Calculated properties

Compound; Space group; Theory; Remark; Theoretical VBM–CBM gap [eV]; lab value
Na3NdTb2Se6; C2/m, #12; HSE06 hybrid DFT; 4f levels left out; 2.6; -
bismuth thiochloride; Pnma, #62; HSE06 hybrid DFT; -; 2.6; band gap = 1.89 eV (experimental value quoted from Springer Materials)
Mg2Mn3O8; C2/m, #12; HSE06 hybrid DFT; -; 3.7; -
thortveitite-type magnesium diarsenate; -; HSE06 hybrid DFT; -; 5.5; -
Y8GeP3S4; R-3m, #166; r2SCAN meta-GGA; -; 0.0; -
Ho4OsBr4; C2/c, #15; HSE06 hybrid DFT; 4f levels left out; 1.3; -
CrV2MoO6; R3, #146; HSE06 hybrid DFT; -; 2.2; -
NaNi3(CO3)4; R32; HSE06 hybrid DFT; -; 0.0; -
Cs2PuBr4; I4/mmm, #139; HSE06 hybrid DFT; -; 0.9; -
K4Cr3Cl10; I4/mmm, #139; HSE06 hybrid DFT; -; 0.0; -
delafossite AgScO2; R-3m, #166; HSE06 hybrid DFT; -; 3.5; optical gap = 3.8 eV (powder, diffuse reflectance)
lithium tetrafluoroaurate; C2/c, #15; GW (G0W0 from r2SCAN); -; 6.4; -
Sr2RhIr3Sn4; P-4m2, #115; HSE06 hybrid DFT; -; 0.0; -
C4H4N8; P21/c, #14; r2SCAN+rVV10; -; 2.5; -
Zr2N2S; P63/mmc; HSE06 hybrid DFT; -; 1.4; Zr2N2S (P63/mmc): optical gap = 2.9 eV (film, nanostructure, 99 nm, ellipsometry)
Na2PmSmS4; P2/m, #10; HSE06 hybrid DFT; 4f levels left out; 3.1; -
RbHCl2; R-3m, #166; HSE06 hybrid DFT; -; 6.5; -
hexagonal elpasolite Cs2NaAlF6; -; HSE06 hybrid DFT; -; 9.2; -
CaCdPb; P-62m, #189; r2SCAN meta-GGA; -; 0.0; -
CsHg2AlSe4; I222, #23; HSE06 hybrid DFT; -; 2.3; -
CuPdAsO6; P-31c; HSE06 hybrid DFT; -; 0.5; -
ZrTa3Ru4; Pmmm, #47; r2SCAN meta-GGA; -; 0.0; -
C2H10N2O8P2Zn2; C2/c, #15; HSE06 hybrid DFT; -; 6.3; -
Pd7Te4; P21212, #18; HSE06 hybrid DFT; -; 0.0; -